DFT results

In experiments on CdSnO3 (R-3), the band gap is 3.07 eV (ilmenite). Calculations on ilmenite-type CdSnO3 with HSE yield a theoretical width of the largest electronic gap close to E_F of 2.836 eV and a theoretical energy gap between occupied and unoccupied states of 2.836 eV. With HISS, we obtain for a freestanding sheet of SnZnTe2 a theoretical width of the largest electronic gap close to E_F of 1.885 eV and a theoretical energy gap between occupied and unoccupied states of 1.885 eV. Calculations on BaH2SiP4O14 [P-1] with DD-r2SCANH yield a theoretical width of the largest electronic gap close to E_F of 10.30 eV and a theoretical energy gap between occupied and unoccupied states of 10.30 eV. In experiments on Cu2ZnSiTe4 (I-42m), the band gap is 1.47 eV (stannite, 300 K, direct). With HSE, we obtain for stannite Cu2ZnSiTe4 a theoretical width of the largest electronic gap close to E_F of 1.124 eV and a theoretical energy gap between occupied and unoccupied states of 1.124 eV. Calculations on S_i (q = 0) in Hf3S4Se2 [#157] (27-atom supercell) with r2SCAN+D3(BJ) yield a theoretical width of the largest electronic gap close to E_F of 1.216 eV and a theoretical energy gap between occupied and unoccupied states of 1.216 eV. Experimentally, ZnSe (P63mc) has a band gap of 2.83 eV (wurtzite, 300 K, direct). Calculations on wurtzite ZnSe [#186] with HSE yield a theoretical width of the largest electronic gap close to E_F of 2.574 eV and a theoretical energy gap between occupied and unoccupied states of 2.574 eV. Experimentally, undoped CuSiO3 (dehydrated dioptase, R-3) has a band gap of 3.52 eV (powder, 300 K, UV-VIS reflectance). Calculations on Li_Cu in CuSiO3 [#51] (substituted fraction x = 1/8) with r2SCANh (remark: not the ground state; doubtful) yield a theoretical width of the largest electronic gap close to E_F of 1.778 eV. Calculations on a neutral N vacancy (site 2 of 4) in Sc5In3N8 [P2/m] (32-atom cell) with HSE yield a theoretical width of the largest electronic gap close to E_F of 1.295 eV and a theoretical energy gap between occupied and unoccupied states of 0.000 eV.